Calculated properties

tetragonal InPd₂Y₂ (#127) was studied in MS-B86bl (remark: doubtful), where its D(E) averaged from about 0.2 eV below to about 0.2 eV above EF equals 0.467 states/eV per atom.

Within PET-OMat-S (machine-learned potential), a Nb dopant on a Mo site (Nb_Mo) (14-fold site) in tetragonal CrMo₃ (#123) (1 out of 24) is found to have a substitutional energy of -0.24 eV.

Within r2SCAN, a (101)-oriented surface of tetragonal Ga₂TiZr₂ (#127) (thickness t = 11.6 Å) is found to have a D(E) averaged from about 0.2 eV below to about 0.2 eV above EF of 0.627 states/eV per atom, a spin polarization near EF of 0.11 % and a maximum spin magnetic moment on a single atom of 1.347 μ_B.

Within r²SCAN+SOC, a neutral Zr-on-Al antisite in Zr6Al2P (P31m) (54-atom cell, from the pure elements) (remark: doubtful: it includes the strain energy of another functional's geometry) is found to have a formation energy of 1.68 eV.

tetragonal CuCo₂Nb₃ (#123) was studied in AM05, where its D(E) averaged from about 0.4 eV below to about 0.4 eV above EF equals 1.054 states/eV per atom.

The (001) surface of Rh5In6 (Immm) (6.8 Å film) was studied in r2SCAN, where its avg. NN distance rNN equals 2.705 angstrom, its film thickness (nucleus to nucleus) equals 4.807 angstrom and its minimum distance between any two atoms equals 2.647 angstrom.

The (010) surface of Nb2WMo3 (Cmmm) (6.7 Å film) was studied in r2SCAN, where its surface formation energy equals 3.11 J m-2.

Within HISS, a (001) film of Ni2Al5 (about 10 Å thick) is found to have a D(E) averaged from about 0.2 eV below to about 0.2 eV above EF of 0.275 states/eV per atom.

Within PBEsol, tetragonal RuCr₃ (#123) is found to have a net magnetization of 0.21 μB/atom.

A two-dimensional (2D) nanosheet of monoclinic HBiSe₂O₆ (#9) (layer number N = 1) was studied in LDA (remark: doubtful), where its conduction band minimum below the vacuum level equals 2.68 eV.

Ca substituting for Zr in rock-salt ZrN (Fm-3m) (1 in 27) was studied in HSE06 (remark: doubtful), where its substitutional energy equals 1.22 eV.

Within TPSS, a W dopant on a Zr site (W_Zr) (site 1 of 2) in orthorhombic TiZr₃Hf₄ (#31) (1 out of 12) is found to have a D(E) averaged from about 0.4 eV below to about 0.4 eV above EF of 1.113 states/eV per atom.

Within PBEsol, a neutral Sc vacancy (V_Sc) (site 1 of 2) in trigonal AlScYN₃ (#156) (48-site supercell, all Δμ = 0 relative to the elemental phases) (remark: doubtful) is found to have a formation energy of 9.50 eV.

Within PBEsol, a Nb dopant on a Ta site (Nb_Ta) in hexagonal CoIrTa (#194) (8.33% Nb doping) is found to have a D(E) averaged from about 0.4 eV below to about 0.4 eV above EF of 0.669 states/eV per atom.

Within LDA, a neutral vanadium vacancy (Vac_V) (next to 8 Ru) in orthorhombic Ru₆V₅Si (#65) (supercell of 36 atoms) is found to have a D(E) averaged from about 0.4 eV below to about 0.4 eV above EF of 0.983 states/eV per atom.

A F dopant on an O site (F_O) (site 2 of 2) in rhombohedral Zr₂BiLiO₆ (#146) (8.33% F doping) was studied in PBEsol, where its calculated largest Eg near the Fermi energy equals 1.967 eV and its calculated energy gap between occupied and unoccupied states equals 0.000 eV.

Within HSE06, a (110)-oriented surface of orthorhombic PdSr₃Ba (#36) (thickness t = 7.4 Å) (remark: doubtful: it includes the strain energy of another functional's geometry) is found to have a surface formation energy of 0.47 J m-2.

Within r2SCAN, a neutral Ge vacancy (V_Ge) (9-fold site) in hexagonal Rh₆ZrGe₄ (#187) (33-site supercell, all Δμ = 0 relative to the elemental phases) (remark: doubtful) is found to have a formation energy of 3.29 eV.

A (100)-oriented surface of tetragonal Ga₂Co₂Y (#139) (thickness t = 8.0 Å) was studied in HSE06, where its electron work function equals 4.08 eV.

Within HSE06, a (110) slab of InLaMgSr (approximately 14 Å thick) is found to have an electron work function of 3.19 eV.

Within HSE06, a S dopant on a P site (S_P) in orthorhombic Ag₂PO₄ (#70) (1 out of 6) is found to have a substitutional energy of 1.83 eV.

CsSrCaO6I (R3) was studied in HLE16, where its average electron effective mass equals 1.64 m0.

Within optPBE-vdW, Ba2IrAu (R3m) is found to have a D(E) averaged from about 0.4 eV below to about 0.4 eV above EF of 0.756 states/eV per atom.

half-Heusler CoNbGe was studied in r2SCAN, where its average electron effective mass equals 1.67 m0.

Within r2SCAN, a (100)-oriented surface of tetragonal Nb₂ScSi₂ (#127) (thickness t = 13.7 Å) is found to have a surface formation energy of 2.67 J m-2.

Within HSE12s, the neutral As self-interstitial (Asᵢ) in monoclinic Mo₄As₃P (#6) (supercell of 32 atoms) is found to have a D(E) averaged from about 0.4 eV below to about 0.4 eV above EF of 0.457 states/eV per atom.

Within EAM (force field), Co2Ni3Cu2 (Cm) is found to have a transverse sound velocity vt of the polycrystalline aggregate of 2.866 km/s and a Debye temperature from elastic wave velocities of 425.9 K.

Within PBEsol, monoclinic Sn₃Si₄C₃ (#8) is found to have an atomic volume of 16.3 Å³ per atom.

A (0001)-oriented surface of corundum-type indium oxide (#167) (thickness t = 9.7 Å) was studied in HLE17, where its calculated minimum vertical band gap equals 2.222 eV. In experiments on bulk In2O3 (Ia-3), the optical gap is 3.7 eV (roughly, the onset of strong absorption, above a weak onset, at an unstated temperature).

Within TPSS, monoclinic Cd₅SeS₂Te₂ (#8) is found to have an average electron effective mass of 0.08 m0.

An As dopant on a Se site (As_Se) (site 4 of 5) in monoclinic Hf₄S₂Se₅Te (#6) (1 out of 20) was studied in r²SCAN+D3(BJ), where its substitutional energy equals 2.29 eV.

Within PBEsol, monoclinic Ga₅InP₄As₂ (#8) is found to have a calculated largest Eg near the Fermi energy of 0.846 eV and a calculated energy gap between occupied and unoccupied states of 0.846 eV.